When Rh2O3(II)-type Al2O3 is calculated with DFT (PBEsol), the theoretical band gap is 5.53 eV. In the lab, Al2O3 (phase not stated) shows a band gap of 8.7 eV.

We ran PBE+D3(BJ) on InGaS2 (space group R3m) ((0001) biaxial strain, ε_∥ = +2%, ε_⊥ = 0) and found that its hole mass (harmonic mean over directions) is 0.283 m_e, its energy relative to the unstrained cell is 6.131 meV/atom and its mean in-plane stress, positive in tension is 2.111 GPa.

When Zn4WO7 (space group F-43m) ((111) biaxial strain, ε = +1%) is calculated with HSE06@PBE, the theoretical smallest direct gap is 4.707 eV.

We ran PET-OMat-S+D3(BJ) (machine-learned potential) on GaBNP (space group P-6m2) and found that its lowest optical phonon at the zone centre (negative if imaginary) is -57.22 cm⁻¹.

When Pb3SeTe2 (space group I4/mmm) is calculated with DFT (PBEsol), the formation energy is -0.41 eV per atom.

When CrO3 (space group Ama2) (+1% uniaxial strain along [100]) is calculated with r2SCAN+D3(BJ) (remark: doubtful), the electron effective mass is 7.83 electron masses.

We ran DFT (PBEsol) on Pt8GeSi7 (space group Pm) (uniaxial [001] strain of -3%, laterally clamped) and found that its density of states within about 0.4 eV of the Fermi level is 0.244 states/eV per atom, its energy relative to the unstrained cell is 13.43 meV/atom and its uniaxial stress, positive in tension is -9.670 GPa.

We ran LAK on LaPd2Si2 (space group I4/mmm) and found that its density of states within about 0.2 eV of the Fermi level is 0.459 states/eV per atom.

When cubic CdS (space group F-43m) ((110) biaxial strain, ε = -0.75%) is calculated with DFT (PBEsol), the lowest optical phonon at the zone centre (negative if imaginary) is 236.6 cm⁻¹.

We ran GW (G₀W₀@PBEsol) on PbZnSSe (space group P3m1) (uniaxial strain ε = +3% along [0001]) and found that its theoretical band gap is 0.95 eV.

We ran DFT (PBEsol) on MgAgAs-type TiPtGe and found that its theoretical smallest direct gap is 1.794 eV.

When CdZnW2O8 (space group P2) (uniaxial strain ε = +1.2% along [100]) is calculated with DFT (PBEsol), the theoretical smallest direct gap is 2.960 eV.

We ran PW91 on ScZnAlO4 (space group R3m) (-1.2% biaxial strain in the (0001) plane) and found that its electron effective mass is 0.42 electron masses.

We ran AM05 on Mg3ZnO4 (space group Cmmm) (-1.2% biaxial strain in the (001) plane) and found that its volume is 9.4 Å³ per atom.

When SnGe (space group I-4m2) is calculated with r2SCAN meta-GGA, the volume is 23.1 Å³ per atom.

We ran AM05 on HfGeSi2O8 (space group Imm2) and found that its hole mass (harmonic mean over directions) is 1.592 m_e.

We ran SevenNet-l3i5 (machine-learned potential) on AuCu9In2 (space group P3m1) (remark: without LO-TO splitting) and found that its highest zone-center phonon is 271 cm⁻¹.

When CuAlI4 (space group P2/m) (at 1.5 GPa) is calculated with PET-OMAD-S+D3(BJ) (machine-learned potential), the volume is 26.4 Å³ per atom.

We ran PBE0@PBE on In2GaAl3N6 (space group Cm) (uniaxial strain ε = -0.8% along [010]) and found that its theoretical smallest direct gap is 3.295 eV.

When Si2N2O (space group Cmc21) ((001) biaxial strain, ε = +2.4%) is calculated with DFT (PBEsol), the lattice constant a is 9.145 Å, the lattice constant b is 5.653 Å, the lattice constant c is 4.826 Å, the density is 2.667 g/cm³, the mean distance to the nearest neighbour is 1.683 Å and the shortest distance from Si to its first shell of neighbours is 1.650 Å. In the lab, Si2N2O (Cmc21) shows a = 8.872, b = 5.492, c = 4.849 Å (diffraction, on the paper's own axes). In the lab, unstrained Si2N2O (sinoite, Cmc21) shows a density of 2.84 g/cm³ (calculated density).

When cubic perovskite CsPbBr3 (uniaxial strain ε = -1.6% along [111]) is calculated with PBE+D3(BJ), the volume is 42.1 Å³ per atom. When unstrained CsPbBr3 (Pm-3m) is measured, the volume is 40.45 Å³/atom (diffraction).

When InGa2P3 (space group P3m1) ((0001) biaxial strain, ε = +1.5%) is calculated with WC, the electron effective mass is 0.08 electron masses.

We ran DFT (PBEsol) on Pb3VO5 (space group I4/mcm) (remark: doubtful) and found that its density of states within about 0.4 eV of the Fermi level is 0.225 states/eV per atom.

We ran PET-OMAD-S (machine-learned potential) on R8 Si (space group R-3) (+1% uniaxial strain along [0001]) and found that its energy relative to the unstrained cell is 0.870 meV/atom and its uniaxial stress, positive in tension is 1.464 GPa.